{"formula": "Ti2Fe4PbC", "sg": "R-3m", "xc": "PET-OMat-S (machine-learned potential)", "C11 [GPa]": 180.1, "C12 [GPa]": 113.3, "C13 [GPa]": 72.96, "C33 [GPa]": 197.5, "C44 [GPa]": -5.33}
{"formula": "Ga3Al3PAs5", "sg": "P3m1", "xc": "r2SCAN meta-GGA", "remark": "without LO-TO splitting", "top zone-centre optical mode [cm-1]": 440}
{"formula": "stishovite (silicon dioxide)", "sg": "P42/mnm", "case": "at 2 GPa", "expt.": "SiO2 (P42/mnm) at ambient pressure: optical gap = 8.75 eV (single crystal, 290 K, optical absorption threshold)", "xc": "GW (G0W0 from PBE)", "calculated min. direct gap [eV]": 7.985}
{"formula": "CrTiCN", "sg": "R3m", "xc": "revTPSS", "remark": "not the ground state", "net spin moment [Bohr magnetons per atom]": 0.5}
{"formula": "Ga3AlO6", "sg": "Cm", "case": "+0.8% biaxial strain in the (001) plane", "xc": "DFT (PBEsol)", "cell parameter a [Å]": 12.29, "lattice parameter b [Å]": 3.049, "c [Å]": 5.743, "D_calc [g/cc]": 5.274, "average nearest-neighbor distance [Å]": 1.840, "shortest Ga–X distance (X in the first shell) [Å]": 1.827}
{"formula": "Al5InN6", "sg": "P-3m1", "case": "+5.4% shear strain between [1-100] and [0001]", "xc": "r2SCANh", "calculated VBM–CBM gap [eV]": 4.2}
{"formula": "PbSnTe2", "sg": "Pmma", "xc": "optB88-vdW", "volume per atom [Å³ per atom]": 35}
{"formula": "TaPtSe4", "sg": "P2/m", "case": "at 1 GPa", "xc": "r2SCAN+rVV10", "volume per atom [Å³ per atom]": 22}
{"formula": "BaPb", "sg": "Cmcm", "expt.": "formation enthalpy = -150 kJ/mol", "xc": "revPBE", "heat of formation [eV/atom]": -0.7}
{"formula": "Co2PtSi6", "sg": "I4/mmm", "xc": "DFT (PBE)", "volume per atom [Å³ per atom]": 14}
{"formula": "HfTiNbN3", "sg": "P-3m1", "case": "-1.5% uniaxial strain along [0001]", "xc": "r2SCAN meta-GGA", "volume per atom [Å³ per atom]": 11}
{"formula": "vanadyl trifluoride", "sg": "P21/c", "xc": "SCAN", "remark": "doubtful: it includes the strain energy of another functional's geometry", "energy relative to the Pnc2 phase [meV atom⁻¹]": -86.43}